Calculated properties

With DFT-r2SCAN, we obtain for Ag2 Ba1 Ge1 S4 (space group I-42m, #121) a ΔE_rxn for S(s) loss of 0.72 eV per S atom and a relative mass loss Δm/m0 for the first S removal step of 11.6 %.
Calculations on Cs1 F4 Mo1 (space group P4/mmm, #123) with DFT-r2SCAN yield a highest magnetic moment on any atom of 1.65 μB, a magnetization of 0.00 T and a lowest energy among non-FM spin configurations, referenced to FM of -103 meV per magnetic atom.
Calculations on Sc2Rh5CuB2 (space group I4/mmm) with DFT-r2SCAN yield a volume per atom of 13.5 A^3/atom.
Calculations on triclinic rubidium niobate with DFT-r2SCAN yield a volume per atom of 17.5 A^3/atom. Experiment gives it a volume of 17.24 Å³/atom (diffraction).